Calculated properties

compound & symmetry & case & method & remark & volume [Å³/atom] & experiment \\
\hline
trigonal GeS$_{3}$SeSn & P3m1 & - & r2SCAN+rVV10 & - & 22.2 & - \\
anatase O$_{2}$Ti & - & - & r²SCAN & - & 11.5 & volume = 11.36 Å³/atom (diffraction) \\
rhombohedral O$_{2}$PbSn & R3m & (0001) in-plane biaxial strain of -3% & r²SCAN & - & 17.7 & - \\
tetragonal NbO$_{4}$Sc & P$\bar{4}$m2 & - & GGA-PBEsol & - & 10.4 & - \\
rock-salt SnS & Fm-3m & - & LDA & - & 23.0 & volume = 24.39 Å³/atom (diffraction) \\
tetragonal GeSb$_{2}$Se$_{4}$ & I$\bar{4}$m2 & at p = 1.5 GPa & LDA & - & 24.4 & - \\
InAl3As4 & Amm2 & - & PET-OMat-S+D3(BJ) (machine-learned potential) & - & 24.1 & - \\
tetragonal MnTe & I$\bar{4}$m2 & - & GGA-PBE & - & 30.5 & MnTe (P63/mmc): volume = 25.25 Å³/atom (diffraction) \\
rhombohedral ordered AlAs$_{0.5}$Sb$_{0.5}$ & R3m & - & PET-MAD-S 1.6 (machine-learned potential) & - & 26.2 & - \\
GeBiSb3S7 & P3m1 & - & LDA & - & 22.4 & - \\
tetragonal MgO$_{2}$Sn & P4/nmm & - & rev-vdW-DF2 & - & 14.9 & - \\
ScFeO3 & P4mm & - & GGA-PBEsol & not the ground state & 12.0 & - \\
orthorhombic Ge$_{2}$IrNi & Pmn2$_{1}$ & (001) in-plane biaxial strain of -1% & GGA-PBEsol & - & 14.3 & - \\
orthorhombic Fe$_{2}$PdPt & Cmmm & at p = 4 GPa & GGA-PBEsol & - & 13.1 & - \\
monoclinic InN$_{2}$Y & Cm & - & PET-OMat-S (machine-learned potential) & - & 13.9 & - \\
tetragonal ordered Ni$_{3}$Ga$_{0.5}$Al$_{0.5}$ & P4/mmm & (001) in-plane biaxial strain of -1.5% & PET-OMat-S (machine-learned potential) & - & 11.2 & - \\
tetragonal MnNbO$_{6}$Ta & P4$_{2}$nm & - & PET-OMat-S (machine-learned potential) & - & 12.3 & - \\
cubic CsF$_{3}$Pb & Pm$\bar{3}$m & - & r2SCAN+D3(BJ) & - & 22.3 & volume = 21.77 Å³/atom (diffraction) \\
tetragonal HfN$_{5}$Nb$_{2}$Zr$_{2}$ & I4mm & at p = 5 GPa & PET-OMAD-S (machine-learned potential) & - & 11.0 & - \\
CrB-type NiZr & - & - & PW91 & - & 16.8 & volume = 16.65 Å³/atom (diffraction) \\
InGaSSe & P-6m2 & -1% uniaxial strain along [0001] & SevenNet-0+D3(BJ) (machine-learned potential) & - & 25.6 & - \\
w-BN & - & uniaxially strained by +1.5% along [11$\bar{2}$0] & MACE-MPA-0 (machine-learned potential) & - & 5.9 & unstrained BN (F-43m): volume = 5.91 Å³/atom (diffraction) \\
AgI & F-43m & started as zinc blende & GFN1-xTB (tight binding) & - & 36.0 & volume = 34.31 Å³/atom (diffraction) \\
NiClI & R3m & at 2 GPa & LDA & - & 20.7 & - \\
cubic As$_{2}$K & Fd$\bar{3}$m & - & WC & - & 23.4 & - \\
monoclinic Co$_{2}$NiPtSi$_{4}$ & Pm & uniaxially strained by -2.4% along [010] & SevenNet-l3i5 (machine-learned potential) & - & 12.7 & - \\
willemite-II Si3N4 & I-43d & +2.4% uniaxial strain along [111] & MACE-MPA-0 (machine-learned potential) & - & 9.9 & unstrained Si3N4 (P63/m): volume = 10.39 Å³/atom (150 K, diffraction) \\
rhombohedral C$_{3}$Hf$_{2}$W$_{2}$ & R$\bar{3}$m & uniaxially strained by +1.5% along [0001] & PET-OMat-S (machine-learned potential) & - & 12.9 & - \\
rhombohedral As$_{4}$In$_{5}$N & R3m & - & GGA-PBE & - & 26.7 & - \\
orthorhombic FeMnNi$_{3}$Pd$_{3}$ & Amm2 & - & GGA-PBEsol & - & 12.5 & - \\
CuZnCr4O8 & I-4m2 & - & MACE-MPA-0 (machine-learned potential) & doubtful & 10.7 & - \\
trigonal C$_{2}$SiTa & P3m1 & (0001) in-plane biaxial strain of +2% & PET-OMat-S (machine-learned potential) & - & 12.7 & - \\